DFT results

At the DFT (r2SCAN) level, a (100)-oriented surface of Ta₂Pd [P4/nmm] (8.2-Å-thick slab) shows a mean distance to the nearest neighbour of 2.681 Å, a distance between the film's outermost nuclei of 6.541 Å and a shortest distance between two atoms of 2.627 Å.

At the r²SCAN+D3(BJ) level, Se_C (next to 3 Nb and 3 Ti) in TiNb₃C₂N₂ [R3m] (1 out of 8) shows a density of states within about 0.4 eV of the Fermi level of 0.376 states/eV per atom.

At the DFT (PBEsol) level, neutral Sᵢ in Zn₇S₄Se₃ [Cm] (28-atom supercell, referenced to the pure elements) shows a defect formation energy of 1.93 eV.

According to DFT (r2SCAN), a (001)-oriented surface of Au₂CuSn₄ [C2/m] (17.6-Å-thick slab) has a work function of 4.42 eV.

According to BEEF-vdW, Ga substituting for Sn (site 1 of 2) in Sn2PtS3Se3 [P3m1] (25% Ga) (remark: doubtful) has a net spin moment of the cell of 0.255 μB and a largest spin moment on one atom of 0.138 μB.

According to rSCAN, Te substituting for Se (site 1 of 3) in Bi3AsSe3 [P21/m] (1 in 12) (remark: doubtful: it includes the strain energy of another functional's geometry) has a substitution energy of 0.27 eV.

At the SevenNet-l3i5 (machine-learned potential) level, VCoGe [F-43m] shows a volume of 14.2 Å³ per atom.

At the DFT (PBEsol) level, Li_Cu in H₂CuSe₂O₆ [P2₁/c] (1 out of 4) (remark: not the ground state) shows a net spin moment of the cell of 2 μB and a largest spin moment on one atom of 0.469 μB.

At the DFT (PBEsol) level, the (110) surface of PuRu [Pm-3m] (14.1 Å film) (remark: doubtful) shows a density of states within about 0.2 eV of the Fermi level of 2.691 states/eV per atom, a spin polarisation near the Fermi level of 76.54 % and a largest spin moment on one atom of 4.807 μB.

According to r²SCAN+rVV10, a (001)-oriented surface of La₃Co [Pnma] (16.2-Å-thick slab) has a work function of 2.64 eV.

At the DFT (LDA) level, neutral v_Ba in ordered Ba₀.₅Sr₀.₅Al₂ [F4̄3m] (supercell size: 24 atoms) shows a density of states within about 0.4 eV of the Fermi level of 0.554 states/eV per atom.

At the DFT (r2SCAN) level, GaAl₆Sb₇ [R3m] shows a lattice constant a of 4.365 Å and a lattice constant c of 74.80 Å.

According to DFT (r2SCAN), ordered Cd₀.₂Hg₀.₈Te [I4̄m2] has an energy of formation of -0.26 eV per atom.

According to MS-B86bl, Zn_Ag in a sheet of Ag₂TcBr₆ (1 out of 8) has a density of states within about 0.4 eV of the Fermi level of 0.816 states/eV per atom.

At the SOGGA level, the (010) surface of Sr2Cu [Pnma] (8.6 Å film) shows a density of states within about 0.2 eV of the Fermi level of 0.886 states/eV per atom.

At the hybrid DFT (HSE06) level, SrCa2N2 [P-3m1] shows a calculated widest gap near the Fermi level of 2.614 eV and a calculated gap between filled and empty levels of 2.614 eV.

At the rev-vdW-DF2 level, a (110) surface slab of PtGe₂ (platinum digermanide) (~11 Å thick) shows a work function of 4.89 eV.

At the DFT (r2SCAN) level, Co3NiAg2Sb8 [Cm] shows a calculated band gap of 0.00 eV.

At the optB86b-vdW level, the (110) surface of FeSi2 [P4/mmm] (7.6 Å film) shows a calculated band gap of 0.00 eV. Measurements on bulk FeSi2 (beta (orthorhombic), Cmce) find a band gap of 0.81 eV (single crystal, 70 K, optical transmission).

According to DFT (r2SCAN), MgAl2Se4 [P-42m] has a lattice constant a of 5.464 Å and a lattice constant c of 5.933 Å.

According to DFT (r2SCAN), a (0001)-oriented surface of Mg₂Sc₂Ag₃ [R3̄m] (21.3-Å-thick slab) has a surface energy of 0.83 J/m².

At the hybrid DFT (HSE06) level, a (001)-oriented surface of CaO₂ (calcium peroxide) [Immm] (13.7-Å-thick slab) shows a calculated smallest direct gap of 4.113 eV.

According to DFT (r2SCAN), a (101̄0)-oriented surface of VMoSi [P6̄2m] (5.7-Å-thick slab) has a surface energy of 2.63 J/m².

According to hybrid DFT (HSE06), CdZn₄SeTe₄ [Cm] has a calculated widest gap near the Fermi level of 1.250 eV and a calculated gap between filled and empty levels of 1.250 eV.

At the hybrid DFT (HSE06) level, Nb₃WCo₂ [P4/mmm] shows a net moment of 0.57 μB per atom.

According to DFT (r2SCAN), neutral v_Ta in Ta₂Mo₃ [R3̄m] (35-atom cell, Ta-rich growth conditions) has a defect formation energy of 4.74 eV.

At the hybrid DFT (HSE06) level, Cu substituting for Zn (next to 4 Te) in HgZn2STe2 [P3m1] (1 in 8) shows a calculated widest gap near the Fermi level of 0.484 eV and a calculated gap between filled and empty levels of 0.000 eV.

According to DFT (r2SCAN), the (11-20) surface of HfTi3C2N2 [R3m] (7.7 Å film) has a mean distance to the nearest neighbour of 2.066 Å, a distance between the film's outermost nuclei of 6.374 Å and a shortest distance between two atoms of 1.962 Å.

At the DFT (LDA) level, Al₃Ga₂N₃As₂ [C2] (remark: doubtful: it includes the strain energy of another functional's geometry) shows an energy of formation of -0.73 eV per atom.

At the hybrid DFT (HSE06) level, the (10-10) surface of Ti3In3Al2 [P-62m] (6.4 Å film) shows a density of states within about 0.2 eV of the Fermi level of 0.621 states/eV per atom.

According to TASK, ZnGeSn₂O₆ [R3] has a calculated widest gap near the Fermi level of 1.910 eV and a calculated gap between filled and empty levels of 1.910 eV.

At the hybrid DFT (HSE06) level, the (010) surface of TiMo3 [Immm] (6.6 Å film) (remark: doubtful: it includes the strain energy of another functional's geometry) shows a surface energy of 3.12 J/m².